{"compound": "Ga7La3Pd4(20-1) surface", "space_group": "C2/m", "method": "r2SCAN", "workfunction [eV]": 3.75}
{"compound": "PuSi2", "space_group": "P6/mmm", "method": "r2SCAN", "D_calc [g/cm³]": 8.85, "E_hull (compound itself excluded from the hull) [meV/atom]": -78, "cohesive energy of the solid [eV per atom]": 4.80, "electronic density of states at the Fermi level N(E_F) [per eV per atom]": 0.42, "experiment": "density = 9.18 g/cm³ (β, hexagonal, theoretical density)"}
{"compound": "HgO6Ta2(010) surface", "space_group": "Pbcn", "method": "r²SCAN+rVV10", "surface energy γ [J/m2]": 0.96}
{"compound": "Ba18Sr35MgO54", "space_group": "P1", "method": "r2SCAN", "heat of formation [eV per atom]": -2.87}
{"compound": "Ag3SbSe4", "space_group": "I-42m", "system": "(001) surface", "method": "r²SCAN+rVV10", "ionization energy [eV]": 5.41}
{"compound": "Pb2Pd3Te", "space_group": "Cmcm", "method": "r2SCAN", "D_calc [g/cm³]": 10.86, "E_hull (compound itself excluded from the hull) [meV/atom]": 34, "cohesive energy of the solid [eV per atom]": 3.71, "electronic density of states at the Fermi level N(E_F) [per eV per atom]": 0.44}
{"compound": "Al2GeTe", "space_group": "I-42d", "method": "an optimally tuned hybrid (PBE-based, with a spin-orbit correction)", "theoretical band gap indirectness (E_dir − E_g) from the optimally tuned hybrid [eV]": 0.00}
{"compound": "ordered Zr0.75Ti0.25O2", "space_group": "I-42m", "system": "Bi substitutional on Ti", "method": "the study of a defect (r²SCAN, along one configuration coordinate)", "full width at half maximum of the defect emission at 300 K [eV]": 0.71, "total Huang-Rhys (HR) factor of the defect centre": 12.9}
{"compound": "Cu3O4P", "space_group": "P-3m1", "method": "r2SCAN", "STH level depth [eV]": 1.14, "E_ST (hole) [eV]": 0.50}
{"compound": "Gd2O15W4", "space_group": "P2_1/c", "method": "HSE06", "theoretical smallest direct gap [eV]": 5.49, "theoretical energy gap including spin-orbit interaction [eV]": 5.40}
{"compound": "CsCl-type RuSi(110) surface", "system": "sites: 1", "method": "RPA, on RPBE's structures", "hydrogen adsorption energy in the random phase approximation [eV]": -0.12}
{"compound": "NbRu2Sc", "space_group": "Fm-3m", "method": "r2SCAN", "heat of formation [eV per atom]": -0.59}
{"compound": "chalcopyrite CuGaS2", "space_group": "I-42d", "method": "HSE06+D3", "heat of formation [eV per atom]": -0.73}
{"compound": "Bi6F8O5", "space_group": "P2_1/c", "method": "r2SCAN", "incompressibility [GPa]": 68}
{"compound": "AgPPtS2", "space_group": "P2_1/c", "method": "HSE06", "theoretical E_gap [eV]": 1.82}
{"compound": "TiNb2Mo", "space_group": "Immm", "method": "r2SCAN", "D_calc [g/cm³]": 8.02, "E_hull (compound itself excluded from the hull) [meV/atom]": 16, "cohesive energy of the solid [eV per atom]": 5.85, "electronic density of states at the Fermi level N(E_F) [per eV per atom]": 1.09}
{"compound": "Ga4LaSr", "space_group": "P6/mmm", "system": "species: N2", "method": "r2SCAN", "−ΔE_rxn for N2 uptake [eV per molecule]": 2.67, "first-step gravimetric N2 capacity [%]": 2.8}
{"compound": "Ga2O6Sr3", "space_group": "P2_1", "method": "r²SCAN+rVV10", "incompressibility [GPa]": 74}
{"compound": "Co3Ge4Zr2", "space_group": "Cmce", "system": "spin-unpolarized", "method": "r2SCAN", "heat of formation [eV per atom]": -0.47}
{"compound": "C3Hf4(24-1) surface", "space_group": "C2/c", "method": "the study of adsorption in HSE06+D4 (starting from r²SCAN's structures)", "energy of adsorption of CO from the D4-corrected HSE06 hybrid functional [eV]": -4.053}
{"compound": "AuCaGe", "space_group": "Pnma", "method": "r2SCAN", "net spin moment [μB per atom]": 0.00}
{"compound": "defect chalcopyrite Ga2Te4Zn", "space_group": "I-4", "method": "HSE06", "theoretical smallest direct gap [eV]": 1.94, "theoretical energy gap including spin-orbit interaction [eV]": 1.57, "experiment": "band gap = 1.35 eV (defect chalcopyrite, 298 K, structure uncertain), band gap = 1.35 eV (defect chalcopyrite, 298 K)"}
{"compound": "AlCuHg2Se4", "space_group": "I-4", "method": "r2SCAN", "net spin moment [μB per atom]": 0.00}
{"compound": "Ge2NiTb", "space_group": "Immm", "method": "r2SCAN", "V/N [Å³ per atom]": 17.5, "experiment": "Ge2NiTb (Cmcm): volume = 17.06 Å³/atom (diffraction)"}
{"compound": "BiMnVO5", "space_group": "P-1", "method": "HSE06", "theoretical smallest direct gap [eV]": 2.91, "theoretical energy gap including spin-orbit interaction [eV]": 2.81, "experiment": "band gap = 1.8 eV (powder, diffuse reflectance)"}
{"compound": "Ba3InO9Ru2", "space_group": "P6_3/mmc", "method": "r2SCAN", "heat of formation [eV per atom]": -2.16}
{"compound": "La3Ni3Sn", "space_group": "P6_3/m", "method": "r2SCAN", "D_calc [g/cm³]": 6.88, "E_hull (compound itself excluded from the hull) [meV/atom]": 34, "cohesive energy of the solid [eV per atom]": 4.61, "electronic density of states at the Fermi level N(E_F) [per eV per atom]": 0.60}
{"compound": "Ba8IrO32Sr23", "space_group": "Pmmm", "method": "PBE0", "remark": "the magnetic order is undecided", "net spin moment [μB per atom]": 0.05}
{"compound": "Cs16SrHg7I8Br24", "space_group": "Cm", "system": "(11-1) surface", "method": "r2SCAN", "surface energy γ [J/m2]": 0.10}
{"compound": "GeSbSe(100) surface", "space_group": "C2/m", "method": "r²SCAN+D4", "surface energy γ [J/m2]": 0.16}
{"compound": "N3TaZr", "space_group": "Pnma", "system": "W substitutional on Ta", "method": "a hydrogen-like model (on r²SCAN's band mass)", "remark": "a hydrogen-like estimate", "depth of the donor charge transition level from the CBM [eV]": 0.03, "min(E_T − E_V, E_C − E_T) for the deepest defect level [eV]": 0.03}
{"compound": "L12 InPt3(111) surface", "method": "RPBE", "remark": "on (111), nearest to Pt", "E_a(H2(g) dissociative adsorption, RPBE) [eV]": 0.17, "H2 dissociation TS energy (RPBE) [eV]": 0.17}